First-principles data

chalcopyrite CuGaS₂ (space group I4̄2d) by PBE+D3 → bulk modulus 84 GPa; vs experiment: bulk modulus 94 GPa (chalcopyrite)
chalcopyrite CuGaSe2 (space group I-42d) by B3LYP → bulk modulus 56 GPa; vs experiment: bulk modulus 71 GPa (chalcopyrite)
skutterudite LaRu₄Sb₁₂ by revPBE → bulk modulus 90 GPa; vs experiment: bulk modulus 98 GPa (filled skutterudite)
cubic perovskite KMnF₃ by GGA-PBE → bulk modulus 59 GPa; vs experiment: bulk modulus 64.89 GPa (perovskite, single crystal, 298 K, adiabatic, ultrasonic pulse)
SmAlO₃ perovskite by vdW-DF2 → bulk modulus 169 GPa; vs experiment: bulk modulus 198 GPa (orthorhombic perovskite, Brillouin scattering)
alpha-Li2IrO3 (space group C2/m) by r²SCANh, Reuss's bound, as under hydrostatic pressure → bulk modulus 134 GPa; vs experiment: bulk modulus 106 GPa (single crystal, synchrotron single-crystal XRD to 3.8 GPa)
alpha-quartz-type GaAsO₄ by SCAN, Reuss's bound, as under hydrostatic pressure → bulk modulus 37 GPa
211 MAX phase Ta₂AlC by PBE0 → bulk modulus 206 GPa; vs experiment: bulk modulus 251 GPa (by compression in a diamond-anvil cell)
corundum-type V₂O₃ (space group R3̄c) by GGA-PBE → bulk modulus 206 GPa; vs experiment: bulk modulus 175 GPa (powder, X-ray diffraction under hydrostatic compression)
chalcopyrite ZnSnP2 (space group I-42d) by BLYP → bulk modulus 54 GPa; vs experiment: bulk modulus 69.4 GPa (chalcopyrite, 298 K)
BaZnF₄ (space group Cmc2₁) by r²SCAN0 → bulk modulus 64 GPa
Mo (space group Im-3m) by PET-OMAD, Reuss's bound at 300 K, on a structure that the potential relaxed and DFT didn't → bulk modulus 255 GPa; vs experiment: bulk modulus 272 GPa (body-centred cubic, XRD in diamond-anvil cell)